First-principles data

Crystal; Symmetry; System; Functional; Remark; Result; expt.
Ba2AgO6I; R-3; neutral Ag-on-I antisite, 40-atom cell; HSE06; doubtful: the moment doesn't fit the electron count, so bands are partly filled on this k-mesh; "computed largest gap near E_F 0.269 eV; computed energy gap between occupied and unoccupied states 0.000 eV; total magnetic moment per cell 1 μ_B; maximum spin magnetic moment on a single atom 0.196 μ_B"; -
CrBaO₄; I4₁/a; W_Cr, substitution level 1/10; N12; doubtful: it includes the strain energy of another functional's geometry; energy of substitution -1.73 eV; -
Ta7NbN8; P-6m2; -; OFR2; doubtful: it includes the strain energy of another functional's geometry; formation energy referenced to the P63/mmc phases of NbN and TaN -1.808 meV atom⁻¹; -
PdAu3Ag5Sn3; P3m1; In substituting for Pd, 1 in 4; PBEsol; doubtful; energy of substitution 0.13 eV; -
Ru₆Hf₂C; Fm3̄m; (111) facet, thickness t = 9.1 Å; HSE06; -; workfunction 4.60 eV; -
Ca2ScRh7P3; I-4m2; -; TASK; -; near-Fermi-level density of states (DOS, window half-width ≈ 0.4 eV) 0.512 states/eV per atom; -
wolframite-type NiMoO4; P2/c; -; PBEsol+SOC; not the ground state; "maximum spin magnetic moment on a single atom 1.488 μ_B; highest atom-resolved orbital moment m_L in absolute value 0.147 μ_B"; NiMoO4 (C2/m): ordered moment = 1.62 μB (for Ni, 1.5 K, neutron powder diffraction)
AmCl₃; P6₃/m; (0001) facet, thickness t = 4.1 Å; LDA+U; -; VBM depth below vacuum 7.56 eV; -
InRh₄NbMg₂; P4/mmm; Ge_In, substitution level 1/4; SG4; -; energy of substitution -0.19 eV; -
Cs₂I₃BrF₂; I4mm; -; PBEsol; -; static dielectric constant κ 9.9; -
cubic perovskite TaKO₃; -; -; HSE06; -; computed bandgap energy 3.52 eV; band gap = 3.65 eV (perovskite, cubic, 77 K, second of two analyses, Faraday effect)
millerite (NiS); -; (112̄0) facet, thickness t = 4.7 Å; PBEsol; -; workfunction 5.16 eV; -
MgCa₂S₃; P3̄m1; (112̄0) facet, thickness t = 9.7 Å; MS0; doubtful: it includes the strain energy of another functional's geometry; γ_surf 0.94 J m-2; -
Cu₄As; I4/m; (110) facet, thickness t = 8.2 Å; WC; doubtful: it includes the strain energy of another functional's geometry; γ_surf 0.35 J m-2; -
VCuMgO₄; Cmcm; -; HSE06; -; "computed largest gap near E_F 2.641 eV; computed energy gap between occupied and unoccupied states 2.641 eV"; -
Ga₄AgAu₃Y₂; P4̄m2; neutral Au_Ga (site 3 of 3), 30 atoms per supercell; r2SCAN; -; "average outward displacement of the defect's nearest neighbors 0.110 Å; largest host-atom relaxation distance 0.387 Å"; -
Hf2Pt9Sb; P4/mmm; neutral Pt vacancy (site 1 of 4), 24-atom cell; v2-sregTM; -; near-Fermi-level density of states (DOS, window half-width ≈ 0.4 eV) 0.386 states/eV per atom; -
Mg2Zr2Zn; -; (001) film, about 10 Å thick (on the ordered crystal's own axes), with Hg for the outermost Mg; r2SCAN; -; workfunction 3.91 eV; -
VZn₂O₄; C2/m; (100) facet, thickness t = 15.2 Å; optB88-vdW; -; "near-Fermi-level density of states (DOS, window half-width ≈ 0.2 eV) 0.265 states/eV per atom; spin polarization P close to the Fermi level 100 %; maximum spin magnetic moment on a single atom 0.999 μ_B"; -
ZnLiNaSe₂; C2/m; (010) facet, thickness t = 8.1 Å; optB88-vdW; -; VBM depth below vacuum 5.10 eV; -
ordered Ta₀.₈Nb₀.₂Ir; P4/mmm; -; r2SCAN; -; mean atomic volume 15.8 Å³/atom; -
Ni₂Ge; P6̄2m; neutral Ge_Ni (13-fold site), in the germanium-rich limit, using a cell of 27 atoms; r2SCAN; -; ΔE_f 1.10 eV; -
GaAlY₄Ca₂O₂; I4/mmm; -; PBEsol; -; "polycrystalline longitudinal elastic wave velocity v_l 5.863 km/s; v_t (polycrystal) 3.557 km/s; θ_D from the mean sound velocity 428.0 K"; -
YAsTe; Pnma; Sb_Te, substitution level 1/8; MS-B86bl; doubtful: it includes the strain energy of another functional's geometry; energy of substitution 1.40 eV; -